DFT results

SevenNet-0 (machine-learned potential) run on Cd4HgZnS6 (Cm) (remark: without LO-TO splitting) finished: highest zone-center phonon = 283 cm-1
MACE-MPA-0 (machine-learned potential) run on MgCu7O8 (Pm) (remark: without LO-TO splitting) finished: highest zone-center phonon = 534 cm-1
Tersoff (force field) run on zinc-blende Si0.5Ge0.5, P = 4 GPa (remark: without LO-TO splitting) finished: highest zone-center phonon = 472 cm-1 [expt.: Si0.5Ge0.5 (diamond-type random alloy, Fd-3m): highest zone-centre phonon 490 cm⁻¹ (film, 300 K, Raman scattering)]
PBEsol run on Bi2SeTe2, freestanding sheet (remark: without LO-TO splitting) finished: highest zone-center phonon = 160 cm-1
PET-OMat-S (machine-learned potential) run on B2 MgAu, -3% equibiaxial strain in (111) (remark: without LO-TO splitting) finished: highest zone-center phonon = 223 cm-1
PBE run on Mg2CdZnSe4 (Pm), +2% uniaxial strain along [100] (remark: without LO-TO splitting) finished: highest zone-center phonon = 276 cm-1
PBEsol run on BeSe (beryllium selenide) (P6_3/mmc) (remark: without LO-TO splitting) finished: highest zone-center phonon = 516 cm-1 [expt.: BeSe (F-43m): highest zone-centre phonon 501 cm⁻¹ (film, Raman scattering)]
PBE run on Au3Cd (Pm-3m), P = 6 GPa (remark: without LO-TO splitting) finished: highest zone-center phonon = 150 cm-1
PBE run on Li2TiWO6 (R3) (remark: without LO-TO splitting) finished: highest zone-center phonon = 883 cm-1
PBEsol run on low cristobalite (silica), +2.4% equibiaxial strain in (001) (remark: without LO-TO splitting) finished: highest zone-center phonon = 1196 cm-1 [expt.: unstrained SiO2 (P41212): highest zone-centre phonon 1196 cm⁻¹ (powder, infrared spectroscopy)]
PBEsol run on BaPbAsI (Pmm2) (remark: without LO-TO splitting) finished: highest zone-center phonon = 166 cm-1
EAM (force field) run on FePd3Co3Al (P-4m2) (remark: without LO-TO splitting) finished: highest zone-center phonon = 301 cm-1
PBE run on ordered Sn0.75Si0.25 (P3m1) (remark: without LO-TO splitting) finished: highest zone-center phonon = 312 cm-1
PBEsol run on Pb3CdTe4 (R-3m) (remark: without LO-TO splitting) finished: highest zone-center phonon = 119 cm-1
LDA run on cubic diamond (carbon), -3% axial strain in the [001] direction (remark: without LO-TO splitting) finished: highest zone-center phonon = 1367 cm-1 [expt.: unstrained C (diamond, Fd-3m): highest zone-centre phonon 1332 cm⁻¹ (single crystal, Raman)]
MS2 run on rock-salt NaCl (Fm-3m), +2% uniaxial strain along [001] (remark: without LO-TO splitting) finished: highest zone-center phonon = 180 cm-1 [expt.: NaCl (Fm-3m): highest zone-centre phonon 164 cm⁻¹ (film, far-infrared transmission)]